When In2PBr (P-6m2, no. 187) (pressure: 1 GPa) is calculated with LDA, the theoretical smallest direct gap is 0.264 eV.

We ran GW (G0W0 from PBE) on SiGeO4 (Cmmm, no. 65) and found that its theoretical smallest direct gap is 5.051 eV.

When 2H-WSe2 (P63/mmc) (-4.5% biaxial strain in the (0001) plane) is calculated with HSE03, the theoretical smallest direct gap is 1.821 eV. As measured, unstrained WSe2 (2H, P63/mmc) has a smallest direct gap of 1.78 eV (single crystal, 117 K, A exciton series limit, n = 2 to 5, thickness above 200 nm, exciton absorption series).

We ran PBE0@PBE on MgGeN2 (R3m) (-0.8% biaxial strain in the (0001) plane) and found that its theoretical smallest direct gap is 2.245 eV. In experiments on MgGeN2 (Pna21), the band gap is 4.28 eV (film, optical transmittance).

When Zr4CP4 (I4/mmm, no. 139) (same cell size and shape as Zr4CAs4) is calculated with RPBE (remark: doubtful: the gap is so narrow that the bands may be crossed or inverted), the theoretical smallest direct gap is 0.125 eV.

We ran HSE06@PBE on Cs2NaLaCl6 (P4/mmm, no. 123) (pressure: 8 GPa) and found that its theoretical smallest direct gap is 5.296 eV.

When alpha-Sr3P2O8 is calculated with LDA, the theoretical smallest direct gap is 5.639 eV.

We ran HSE06@PBE on Mg2PbZrO6 (Fm-3m) and found that its theoretical smallest direct gap is 2.168 eV.

When ZrTiO4 (P-4m2, no. 115) is calculated with LDA+U, the theoretical smallest direct gap is 2.775 eV. Experimentally, ZrTiO4 (alloy, Pbcn) has a band gap of 3.65 eV (diffuse reflectance at room temperature).

We ran GW (G0W0 from PBE) on GaAl2PAs2 (I-4m2, no. 119) (+3% isotropic strain within the (001) plane) and found that its theoretical smallest direct gap is 1.633 eV.

When InGa6YN8 (P-42m) is calculated with HSE06@PBE, the theoretical smallest direct gap is 2.318 eV.

We ran r²SCAN on YAlN2 (P4/mmm) and found that its theoretical smallest direct gap is 0.958 eV.